When HfGeSi4N8 (space group Pm) is calculated with PBE (remark: doubtful: it includes the strain energy of another functional's geometry), the energy of mixing from GeSi2N4 and HfSi2N4 in the Pm structure is 16.02 meV/atom. We ran TPSS on Al_Si (site 4 of 4) in SiGe (space group Pm) (substitution level 1/16) (remark: doubtful: it includes the strain energy of another functional's geometry) and found that its substitution energy is 0.51 eV. We ran SevenNet-l3i5 (machine-learned potential) on Ga5N2PSb2 (space group Cm) and found that its formation energy is 0.01 eV/atom. When Ga2AlInP4 (space group Pm) is calculated with MACE-MPA-0 (machine-learned potential), the volume is 22.3 Å³/atom. When ScInCu2O4 (space group P-3m1) is calculated with PBE, the calculated smallest direct gap is 0.969 eV. We ran PBEsol+D3(BJ) on zinc-blende GaN(110) (space group F-43m) (6.4 Å thin film) and found that its calculated smallest direct gap is 1.745 eV. In experiments on bulk GaN (zincblende, F-43m), the band gap is 3.3 eV (0 K). We ran LDA on a two-dimensional (2D) nanosheet of TiZrHfSe6 (space group R3) (1-layer) and found that its density of states within about 0.2 eV of the Fermi level is 0.148 states/eV per atom. When the (100) surface of RuNi3 (space group Pmmn) (6.2 Å film) is calculated with PBEsol, the surface energy is 2.38 J/m2. We ran PBE on WMoPb2O8 (space group I-4) and found that its volume is 15.6 Å³/atom. We ran PET-MAD-S 1.6 (machine-learned potential) on Al3Ga2InP6 (space group P31m) and found that its volume is 21.2 Å³/atom. When GaAl3As2Sb2 (space group Pm) is calculated with PBE+D3, the volume is 26.4 Å³/atom. We ran PBE on TiHfO4 (space group P2/c) (remark: doubtful: it includes the strain energy of another functional's geometry) and found that its formation energy is -3.22 eV/atom. As measured, TiHfO4 (orthorhombic alpha-PbO2 type, disordered, Pbcn) has a formation enthalpy of -2034 kJ/mol, or -3.513 eV/atom (powder, 298 K, oxide-melt solution calorimetry with tabulated oxide enthalpies). We ran SCAN on α-Ga2O3 and found that its calculated widest gap near the Fermi level is 3.316 eV and its calculated gap between filled and empty levels is 3.316 eV. In experiments on it, the band gap is 5.1 eV (α, corundum). We ran r2SCAN+rVV10 on a two-dimensional (2D) nanosheet of Mo2SeTe3 (space group P2_1/m) (1-layer) (remark: doubtful) and found that its electron affinity is 4.03 eV. We ran PW91 on neutral V_Te (next to 4 In and 2 Li) in InLiTe2 (space group P4/mmm) (32-atom simulation cell) (remark: doubtful) and found that its density of states within about 0.4 eV of the Fermi level is 0.391 states/eV per atom. We ran MACE-MPA-0 (machine-learned potential) on WVTaSi6 (space group I4mm) and found that its shear modulus (Hill average) is 140.6 GPa, its Young's modulus (Hill average) is 349.4 GPa, its elastic constant C11 is 346.8 GPa, its elastic constant C12 is 175.2 GPa, its elastic constant C13 is 120.1 GPa and its elastic constant C33 is 521.6 GPa. We ran LDA on As_Te (next to 3 Hg and 1 Zn) in ZnHgCd2Te4 (space group P3m1) (substitution level 1/16) (remark: doubtful: it includes the strain energy of another functional's geometry) and found that its substitution energy is 0.84 eV. We ran MS2 on As_Si (next to 3 Ge and 1 Si) in GeSi2 (space group P3m1) (substitution level 1/16) (remark: doubtful) and found that its net spin moment of the cell is 0.310 μB and its largest spin moment on one atom is 0.016 μB. We ran PBE on NiCo2Fe3(010) (space group Cmmm) (5.8 Å thin film) and found that its work function is 4.76 eV. When AlBN2(11-20) (space group R3m) (8.6 Å thin film) is calculated with HSE06@PBE, the electron affinity is 2.16 eV. When a neutral Al vacancy (6-fold site) in GaAlO3 (space group Cm) (30-atom cell) is calculated with PBE, the calculated widest gap near the Fermi level is 2.837 eV and the calculated gap between filled and empty levels is 0.000 eV. As measured, GaAlO3 (alloy, R-3c) has a band gap of 6.45 eV (film, XPS energy-loss onset). When Pb_Hf in TiHfBN (space group R3m) (substitution level 1/7) is calculated with PBE, the lattice constant a is 3.212 Å, the lattice constant c is 16.10 Å, the mean distance from the doped site to its 6 nearest neighbours is 2.480 Å and the change in volume per atom is 2.581 %. We ran PBEsol on neutral Sb_i in AlGaInSb3 (space group Cm) (36-atom simulation cell) and found that its largest shift of a host atom is 1.453 Å. We ran LAK on SrCa2AsBr3 (space group P4/mmm) and found that its formation energy is -2.10 eV/atom. We ran TPSS on Pb_In (site 1 of 2) in In2CuAgTe4 (space group I-4) (substitution level 1/8) (remark: doubtful: it includes the strain energy of another functional's geometry) and found that its substitution energy is 0.81 eV. When Cu (space group Fm-3m) is calculated with LDA, the density of states within about 0.2 eV of the Fermi level is 0.287 states/eV per atom and the mean Fermi velocity is 11.19 10⁵ m/s. When Mn2VTiB2 (space group Fmm2) is calculated with revTPSS (remark: doubtful: it includes the strain energy of another functional's geometry), the energy of mixing from VMnB and TiMnB in the Fmmm structure is 9.342 meV/atom. We ran r2SCAN+rVV10 on MgPbO2 (space group P4mm) and found that its calculated band gap is 1.96 eV. We ran HSE06 on a thin film exposing the (110) face of SnTiS4 (thickness t ≈ 8 Å (ordered-cell indices)) and found that its calculated band gap is 1.43 eV. When Ge_Ga in chalcopyrite GaCuSe2 (space group I-42d) (substitution level 1/8) is calculated with PBEsol, the lattice constant a is 5.607 Å, the lattice constant c is 11.16 Å, the mean distance from the doped site to its 4 nearest neighbours is 2.546 Å and the change in volume per atom is 0.965 %. We ran r2SCAN on B_N (next to 6 Ti) in CrTi3N4 (space group P4/mmm) (substitution level 1/16) and found that its substitution energy is 2.70 eV. We ran HSE06 on BiAl3AsSb (space group P3m1) and found that its calculated smallest direct gap is 0.522 eV.